Calculated properties

Task: estimate the r2SCAN+rVV10 result for Rb3SmSb2 in Ibam.
Answer: enthalpy of formation -0.78 eV per atom

Task: estimate the r2SCAN+rVV10 result for GeSeS in Cc, monoclinic.
Answer: enthalpy of formation -0.35 eV per atom

Q: What does r2SCAN+U+rVV10 give for Bi2CoO5 in Pmc21, orthorhombic?
A: The enthalpy of formation is -1.19 eV per atom.

Task: estimate the r²SCAN result for Mn2Ti5N8 in I4/mmm.
Answer: enthalpy of formation -1.43 eV per atom

Measurements on In2Se3 (R3m) find a formation enthalpy of -275.8 kJ/mol (recommended value from an assessment of experiments).
Task: estimate the r2SCAN+rVV10 result for alpha-In2Se3 in R3m.
Answer: enthalpy of formation -0.65 eV per atom

Q: What does r²SCAN give for YBi2OsO7 in Amm2, orthorhombic?
A: The enthalpy of formation is -1.85 eV per atom.

Task: estimate the r²SCAN result for ZnGa2GeP4 in I-4, tetragonal.
Answer: enthalpy of formation -0.40 eV per atom

Q: What does r²SCAN give for Sc2Cr3Ge4 in Pnma?
A: The enthalpy of formation is -0.46 eV per atom.

Q: What does r²SCAN give for Th3Mn9Fe2B4 in P6/mmm, hexagonal?
A: The enthalpy of formation is -0.15 eV per atom.

Q: What does r2SCAN+rVV10 give for HgThMoSe6 in P1?
A: The enthalpy of formation is -0.94 eV per atom.

Task: estimate the r2SCAN+U result for NiSc2O5 in C2/m, monoclinic.
Answer: enthalpy of formation -2.72 eV per atom

Q: What does r²SCAN give for YGa3N4 in Cmc21, orthorhombic?
A: The enthalpy of formation is -0.88 eV per atom.